monoclinic MnGeO3 (#15), ferromagnetic (001) sheets with alternating magnetization
functional: B1WC
theoretical band gap: 2.1 eV

rhombohedral GaTlF6 (#148), +3% (0001) biaxial strain, out-of-plane dimension fixed
functional: QSGW
theoretical band gap: 8.2 eV

rhombohedral Cd4MgSeTe4 (#160)
functional: HSE06
theoretical band gap: 1.4 eV

triclinic Tl3ZnAsSe4 (#1), -0.5% biaxial strain parallel to (001)
functional: HSEsol
theoretical band gap: 0.7 eV

rhombohedral Hf3Sb2 (#166)
functional: r2SCAN
theoretical band gap: 0.0 eV

monoclinic VCsAs2O7 (#5), +1.5% biaxial strain parallel to (010)
functional: HSE06
theoretical band gap: 3.3 eV

monoclinic C5H5NO3S (#14), under 2 GPa
functional: LDA
theoretical band gap: 2.7 eV

rhombohedral CrFe2ZnO6 (#146)
functional: HSE06
theoretical band gap: 0.0 eV

monoclinic Cu4KRbCl4I2 (#6), +3% biaxial strain parallel to (100)
functional: HSE06
theoretical band gap: 3.4 eV

L12 Pd3V, +1% (001) biaxial strain, out-of-plane dimension fixed
functional: PBEsol
theoretical band gap: 0.0 eV

trigonal Cd2Ag2ScLaAs4 (#156), lattice parameters set to LaScAg2Cd2P4 values
functional: HSE06
theoretical band gap: 0.8 eV

tetragonal In5Ni (#140), +1.5% (001) biaxial strain, out-of-plane dimension fixed
functional: PBEsol
theoretical band gap: 0.0 eV

K2Fe2AlGaH12 (C2), +1.5% biaxial strain in the (001) plane
functional: HSE06
theoretical band gap: 3.5 eV

CuClI (P-1), P-1 order with 54% unlike pairs
functional: PBEsol+DMFT
theoretical band gap: 0.0 eV

Mg4ZnGa (P4/mmm)
functional: HSE06
theoretical band gap: 0.0 eV

hexagonal VTe2 (#186), +1.5% biaxial strain parallel to (0001)
functional: BEEF-vdW
theoretical band gap: 0.0 eV

cubic FeTa (#221), ↑↑↓↓ spin order
functional: LDA
theoretical band gap: 0.0 eV

A15 Cr3Si, +3% biaxial strain parallel to (001)
functional: HSE03
theoretical band gap: 0.0 eV
lab value: unstrained Cr3Si (A15, Pm-3n): band gap 0 eV (metallic, no gap)

rhombohedral W3Cr3Ge2 (#155)
functional: r²SCAN+rVV10
theoretical band gap: 0.0 eV

RhCo3Ni2Al6 (I4/mmm)
functional: HISS
theoretical band gap: 0.0 eV

tetragonal AgRu8 (#139), lattice parameters set to Ni8Ag values
functional: PBEsol+DMFT
theoretical band gap: 0.0 eV

rhombohedral Y2Zn3O6 (#160)
functional: evGW0@r²SCAN
theoretical band gap: 3.3 eV

tetragonal K2SiBr6 (#87)
functional: HSEsol
theoretical band gap: 2.9 eV

Ga2AsSb (P3m1)
functional: HISS
theoretical band gap: 0.3 eV
lab value: GaAs0.5Sb0.5 (alloy, F-43m): band gap 0.81 eV

monoclinic Ba2Si3O8 (#4), -1.5% biaxial strain parallel to (001)
functional: HSEsol+SOC
theoretical band gap: 6.2 eV

orthorhombic MoV4Ta (#65)
functional: WC
theoretical band gap: 0.0 eV

triclinic BaSi7P10 (#1)
functional: HSE06
theoretical band gap: 1.4 eV

MgHg2Zn3Te6 (P3m1)
functional: HSE12s
theoretical band gap: 1.2 eV

orthorhombic Sn2Te2Se (#36), -1.5% [100] uniaxial strain
functional: BEEF-vdW
theoretical band gap: 0.0 eV

monoclinic Sn2HfSe6 (#12)
functional: HSE12s
theoretical band gap: 0.9 eV

CuAl2-type FeGe2, sheared by +1.5% between the [110] and [001] axes
functional: PBEsol
theoretical band gap: 0.0 eV
lab value: unstrained FeGe2 (I4/mcm): band gap 0 eV (metallic, no gap)

orthorhombic Ni2ZnLu2 (#71)
functional: HSE12s+SOC
theoretical band gap: 0.0 eV